Calculated properties

compound, symmetry, case, method, atomic volume [A^3/atom], measured
Sn3S2Se4, P-3m1, -, PBE+D3(BJ), 24.5, -
Ca5OTe4, I4/mmm, -, DFT-PBEsol, 28.3, -
Co3NiGe4, R3, -0.8% biaxial strain in the (0001) plane, DFT (LDA), 11.6, -
La2GaAlO6, P4/mmm, -, PET-MAD-S 1.6 (machine-learned potential), 11.2, -
Y6AlGaC2, Fm-3m, -, r2SCAN+rVV10, 23.0, -
CoPt2RuSi4, Pm, pressure: 6 GPa, DFT-r2SCAN, 13.4, -
Na2WO4, Fd-3m, at 20 GPa, DFT-PBE, 11.4, "Na2WO4 (Fd-3m) at ambient pressure: volume 13.59 Å³/atom (298 K, diffraction)"
AlGaPAs, Pmc21, pressure: 2 GPa, DFT-PBEsol, 21.0, -
NaFeO2 (sodium ferrite), C2/m, -2% axial strain in the [001] direction, DFT-r2SCAN, 10.3, unstrained NaFeO2 (Pna21): volume 13.60 Å³/atom (diffraction)
LiAgTa2O6, R3, -, SevenNet-0+D3(BJ) (machine-learned potential), 11.6, -
BaBeTe2, R-3m, -, DFT-PBEsol, 29.3, -
Sr2ZrTiO6, P4/mcc, +2% (001) biaxial strain, optB88-vdW, 13.6, -
CdCl2, R-3m, -, PBE+D3, 25.4, volume 24.94 Å³/atom (diffraction)
1T-platinum diselenide, P-3m1, -1% (0001) biaxial strain, vdW-DF-cx, 20.8, unstrained PtSe2 (P-3m1): volume 20.18 Å³/atom (diffraction)
PbCdSeTe, R3m, -, PET-OMat-S (machine-learned potential), 29.3, -
CoNi4Cu5, P-6m2, -, PET-OMat-S (machine-learned potential), 11.2, -
body-centered cubic potassium, -, -, DFT-PBE, 73.7, volume 75.62 Å³/atom (diffraction)
SiSn, Cm, -, GFN1-xTB (tight binding), 26.8, -
Pb3HfNb2O9, Cmmm, -2% (001) biaxial strain, WC, 13.1, -
ilmenite-type zinc metagermanate, -, pressure: 3 GPa, DFT-PBEsol, 9.8, -
HfNbC2, P-6m2, -, MACE-MPA-0 (machine-learned potential), 12.4, -
Co4NiSi10, I4/m, -, DFT-PBEsol, 12.5, -
Mg6SSe5, Cm, -, DFT-PBE, 26.2, -
Pd2RuPtGe4, Pm, -, optB88-vdW, 16.5, -